Calculated properties

With r2SCAN+rVV10, we obtain for LaHf3As4 (No. 194) (remark: the magnetic order is undecided) a net magnetic moment μ of 0.1 Bohr magnetons per atom.

With r2SCAN+U+rVV10, we obtain for NiCo2SnO6 (No. 7) a volume per atom of 10 Å^3/atom.

Calculations on V4Mn (I4/m) with r2SCAN yield a crystal density of 6.81 g cm⁻³, a formation energy with respect to competing phases of 16 meV/atom, a cohesion energy of 4.46 eV per atom and an electronic density of states at the Fermi level N(E_F) of 0.94 per eV per atom.

Calculations on Zn2MnSnO6 (Pc) with r2SCAN+U+rVV10 yield a net magnetic moment μ of 0.0 Bohr magnetons per atom.

Calculations on Co3P4 (No. 12) with the learned potential PET-OMATPES, at its own relaxed structure and not DFT's yield an equilibrium volume predicted by a machine-learned interatomic potential of 12.08 Å^3/atom, a MLIP formation energy (MLIP-relaxed structures) of -0.427 eV per atom and a ML-potential decomposition energy (negative if stable, all structures relaxed with the same potential) of 91 meV/atom.

With r2SCAN, we obtain for Ti7Ge (No. 187) a highest magnetic moment on any atom of 0.63 μB, a magnetization of 0.01 T and an absolute spin polarisation at the Fermi level of 4 %.

With r2SCAN, we obtain for LiFeAs(001) (No. 129) a surface energy γ of 0.4 J/m².

Calculations on ZrF4 (No. 67) with r2SCAN+rVV10 yield a bulk modulus K of 73 GPa.

Calculations on MoBr2 (No. 14) with r2SCAN+U+rVV10 yield a crystal density of 4.75 g cm⁻³ and a formation energy with respect to competing phases of 204 meV/atom. When MoBr2 (Cmce) is measured, the density is 4.88 g/cm³ (290.65 K).

Calculations on Co3Si5 (Cmcm) with r2SCAN yield a net magnetic moment μ of 0.0 Bohr magnetons per atom.

Calculations on Sc4FeSi (No. 11) with a learned potential, on a structure that the potential relaxed and DFT didn't yield a mean atomic volume of the structure optimised with a machine-learned potential and not with DFT of 19.50 Å^3/atom, a formation energy from a machine-learning potential on its own relaxed structure without DFT relaxation of -0.285 eV per atom and a machine-learned force field energy above the hull of competing phases (MLFF-optimised geometry, not optimised by DFT) of 115 meV/atom.

With r2SCAN, we obtain for Ti3BO (Pnma) (remark: the magnetic order is undecided) a net magnetic moment μ of 0.1 Bohr magnetons per atom.

With r2SCAN+U, we obtain for NiVO(AsO4) (No. 15) a rigidity modulus of 74 GPa and a Young's modulus of 189 GPa.

With spin-polarised G0W0 from HSE06 (with r2SCAN+U's spin-orbit coupling added), we obtain for CuMn(CO3)2 (No. 14) a conduction band edge spin splitting (HSE06+G0W0 with SOC) of 0.00 eV, a fundamental gap from one-shot GW on top of HSE06 including spin–orbit effects of 4.48 eV and an E(lowest empty d) − E_CBM (G₀W₀/HSE06 + SOC) of 0.00 eV.

Calculations on ZrNbMoN5 (No. 14) with r2SCAN yield a volume per atom of 13 Å^3/atom.

With r2SCAN+rVV10, we obtain for MgV2O6 (No. 12) a volume per atom of 11 Å^3/atom. As measured, MgV2O6 (C2/m) has a volume of 11.28 Å³/atom (diffraction).

Calculations on Ni2Pd7Te (No. 147) with PBEsol (remark: the magnetic order is undecided) yield a highest magnetic moment on any atom of 0.83 μB, a magnetization of 0.17 T, an absolute spin polarisation at the Fermi level of 46 % and a min(E_non-FM) − E_FM of 0.0 meV per magnetic atom.

Calculations on LaCoC (No. 131) (double counting: fixed, bands: pbesol, kelvin: 600) with PBEsol+DMFT at 600 K with a fixed double counting, paramagnetic yield a PM-state E_gap (DMFT) of 0.0 eV, a mass renormalisation factor within DMFT of 2.23, a linear specific-heat coefficient γ (DMFT, per f.u.) of 18.2 mJ/(mol K²), a largest long-lived local moment of the paramagnet along a single axis from dynamical mean-field theory of 0.65 μB and a highest DMFT-calculated instantaneous local moment along the quantization axis of 1.54 μB.

Calculations on SrMg3In (No. 129) with r2SCAN yield a net magnetic moment μ of 0.0 Bohr magnetons per atom.

Calculations on BiCu2InTe4 (No. 1) with r2SCAN+rVV10 yield a formation energy of -0.2 eV per atom.

With r2SCAN+rVV10, we obtain for TaWS5 (No. 11) (no spin) a volume per atom of 19 Å^3/atom.

Calculations on Ba2SrWO6 (No. 148) with HSE06 yield a net magnetic moment μ of 0.0 Bohr magnetons per atom.

With r2SCAN0, we obtain for Li3AlF6 (Pna21) a net magnetic moment μ of 0.0 Bohr magnetons per atom.

With the RPA on the volume (on r2SCAN's orbitals), we obtain for Fr6Te2S (No. 139) a V_0 (RPA) of 55.49 Å^3/atom.